At the GGA-PBEsol level, Be2SSe (I-42d, tetragonal) shows an elastic modulus C13 of 59.47 GPa, an elastic modulus C33 of 144.6 GPa, an elastic modulus C44 of 74.72 GPa, a Hill-averaged Poisson ratio of 0.223, a longitudinal wave velocity of the polycrystalline aggregate of 6.952 km/s and an isotropic aggregate V_S of 4.151 km/s.

According to HSE, Ca2ZrMnO6 (Fm-3m, cubic) (remark: not the ground state; without LO-TO splitting) has an ω_max(Γ) of 898 cm⁻¹.

According to r²SCAN, Sc4TiO8 (C2/m, monoclinic) (biaxial ε_∥ = +0.75%, (010) plane) has an energy relative to the unstrained structure of 1.128 meV/atom and an average in-plane stress (σ_xx + σ_yy)/2 (tensile > 0) of 1.977 GPa.

According to MACE-MPA-0 (machine-learned potential), WMoRh6 (P-6m2, hexagonal) has a wavenumber of the lowest-lying optical phonon at the Brillouin zone centre (negative if imaginary) of 103.6 cm⁻¹.

According to GGA-PBEsol, In2AlP3 (P-3m1) has an average volume per atom of 19 Å³/atom.

According to GAM, LuBiO3 (R3c, rhombohedral) has an average high-frequency dielectric constant of 5.067, a mean long-wavelength refractive index of 2.251 and a n_e − n_o of -0.039.

At the GGA-PBEsol level, RbKBr2F2 (Cmcm) shows a Voigt–Reuss–Hill shear modulus of 7.91 GPa, an E_VRH of 21.21 GPa, a highest phonon frequency at q = 0 for the cell used in the calculation of 302.0 cm⁻¹, an enthalpy of mixing ΔH_mix from the I4/mmm end members KBrF and RbBrF of 4.182 meV/atom, a Hill-averaged Poisson ratio of 0.341 and a longitudinal wave velocity of the polycrystalline aggregate of 3.029 km/s.

According to DD-RSH-CAM, ZnAl2HfN4 (I-42m) has a computed E_g (direct) of 5.152 eV.

According to HSE06+BSE, NaLuRuH6 (F-43m) (+4.5% shear strain between [110] and [001]) (remark: doubtful) has a binding energy of the first direct exciton of 0.527 eV and a RI at 589 nm (incl. excitons) of 2.473.

According to PET-MAD-S 1.6 (machine-learned potential), VAgGa (P4/nmm, tetragonal) has a Voigt–Reuss–Hill shear modulus of 50.00 GPa, an E_VRH of 130.7 GPa, an elastic modulus C11 of 169.0 GPa, an elastic modulus C12 of 103.7 GPa, an elastic modulus C13 of 88.80 GPa and an elastic modulus C33 of 132.1 GPa.

According to rMS-RPBEl, VCrB (Ima2, orthorhombic) has an average volume per atom of 10 Å³/atom.

In the lab, AuBe (P213) shows a band gap of 0 eV (a metal, no gap). At the HSE12 level, AuBe (P213, cubic) shows a computed electronic band gap of 0.0 eV.

At the r²SCAN level, In2AsBi (I-42d, tetragonal) (remark: without LO-TO splitting) shows an ω_max(Γ) of 206 cm⁻¹.

According to SevenNet-l3i5 (machine-learned potential), RbCsCd2As2 (P-3m1, trigonal) has a wavenumber of the lowest-lying optical phonon at the Brillouin zone centre (negative if imaginary) of 28.97 cm⁻¹.

According to LDA, In3NPAs (Imm2, orthorhombic) has an average volume per atom of 22 Å³/atom.

According to GGA-PBEsol, La2GaAl2Ge (P-6m2, hexagonal) has an elastic modulus C33 of 99.67 GPa, an elastic modulus C44 of 64.78 GPa, a directionally averaged bare plasma frequency of 3.569 eV, a basal-plane Drude plasma energy ħω_p of 3.778 eV, a bare c-axis plasma frequency ω_p,c of 3.108 eV and an orientationally averaged ρλ figure of merit of 20.38 10⁻¹⁶ Ω m².

According to PET-OMat-S+D3(BJ) (machine-learned potential), Sn2PtS4Se2 (P3m1, trigonal) has a Voigt–Reuss–Hill shear modulus of 25.57 GPa, an E_VRH of 64.50 GPa, an elastic modulus C11 of 136.6 GPa, an elastic modulus C12 of 44.38 GPa, an elastic modulus C13 of 23.14 GPa and an elastic modulus C33 of 38.08 GPa.

According to r²SCAN, Mg6SSe2Te3 (Pm) (-1.2% biaxial strain in the (100) plane) has a maximum first-shell bond length around sulfur of 2.520 Å and a strain component in the direction normal to (100) of 1.222 %.

At the rev-vdW-DF2 level, Rb3ClIBr (Imm2, orthorhombic) (remark: doubtful: it includes the strain energy of another functional's geometry) shows an enthalpy of mixing ΔH_mix from the Immm end members Rb3ClBr2 and Rb3ClI2 of 5.422 meV/atom.

Measurements on BaCu2GeS4 (P3121) at ambient pressure find a band gap of 2.49 eV (UV-vis diffuse reflectance). At the LDA level, BaCu2GeS4 (P3121, trigonal) (at a pressure of 3 GPa) shows a computed electronic band gap of 1.1 eV.

At the mBEEF level, Ca4La4IrRu (I4/mmm, tetragonal) (biaxial ε_∥ = +0.5%, (001) plane) shows an electronic density of states near the Fermi level (within about 0.2 eV) of 0.782 states/eV per atom.

At the GGA-PBEsol level, cristobalite-type BPO4 (I-4, tetragonal) shows a Voigt–Reuss–Hill shear modulus of 59.32 GPa, an E_VRH of 131.6 GPa, an elastic modulus C11 of 144.5 GPa, an elastic modulus C12 of -38.80 GPa and an elastic modulus C13 of 42.90 GPa.

At the HSE level, Ba2CuAuO4 (C2/m, monoclinic) shows a formation energy per atom of -1.5 eV per atom.

At the r²SCAN level, Lu6AlGaN2 (Fm-3m, cubic) (in the unit cell of Sc6AlGaN2) (remark: without LO-TO splitting) shows an ω_max(Γ) of 595 cm⁻¹.